{"compound": "Ru₂PdPtO₈", "space_group": "Immm", "method": "r2SCAN+rVV10", "ΔE_f [eV per atom]": -0.91}
{"compound": "MgPbSe₂", "space_group": "P3̄m1", "method": "HSE06", "ΔE_f [eV per atom]": -0.93}
{"compound": "Cs₂LiInCl₆", "space_group": "P3̄m1", "system": "-0.75% uniaxial strain along [1-100]", "method": "HSE06", "mean ε_trans [%]": 0.126}
{"compound": "MnFeCoSi", "space_group": "F4̄3m", "method": "r2SCAN", "maximum atom-resolved spin moment [μ_B]": 2.888, "lab value": "ordered moment 2.22 μB (polycrystal, for Mn, 295 K, XMCD sum rules)"}
{"compound": "CaNi2Al", "space_group": "R-3m", "system": "on the lattice of CaNi2Ga", "method": "PBEsol", "basal-plane resistivity due to electron-phonon scattering at room temperature [μΩ-cm]": 7.723, "c-axis resistivity due to electron-phonon scattering at room temperature [μΩ-cm]": 36.26, "electron-phonon interaction constant lambda": 0.278, "electron MFP at room temperature [nm]": 9.704}
{"compound": "GdIr2Ga2", "space_group": "I4/mmm", "system": "-2% uniaxial strain along [001]", "method": "PBEsol+SOC", "magnetization M [μ_B/atom]": 1.41}
{"compound": "Sc₃PdNi₂", "space_group": "P4/mmm", "method": "MACE-MPA-0 (machine-learned potential)", "compression modulus [GPa]": 107}
{"compound": "LaYIn₂O₆", "space_group": "Pmn2₁", "method": "r2SCAN+D3(BJ)-ATM", "calculated electronic band gap [eV]": 3.42}
{"compound": "Zr₆C₂O", "space_group": "P3̄1m", "method": "r2SCAN", "D_calc [g/cm³]": 6.424, "average nearest-neighbor distance ⟨d_NN⟩ [Å]": 2.304, "a-axis length [Å]": 5.729, "c [Å]": 5.341, "mean bond length between the O site and its 6 nearest neighbours [Å]": 2.316}
{"compound": "LuCuSi", "space_group": "P63mc", "system": "+1% biaxial strain in the (0001) plane", "method": "HSE06", "mean density of states in a window of roughly ±0.2 eV centred on E_F [states/eV per atom]": 0.104, "E(ε) − E(0) [meV per atom]": 2.090, "average in-plane stress (σ_xx + σ_yy)/2 (tensile > 0) [GPa]": 1.959}
{"compound": "Li₂LaAlO₄", "space_group": "I4̄2m", "system": "+1.6% biaxial strain in the (110) plane", "method": "optB88-vdW", "E(ε) − E(0) [meV per atom]": 2.989, "average in-plane stress (σ_xx + σ_yy)/2 (tensile > 0) [GPa]": 2.488}
{"compound": "K2RbBiF6", "space_group": "R3", "method": "SevenNet-l3i5 (machine-learned potential)", "ΔE_f [eV per atom]": -2.73}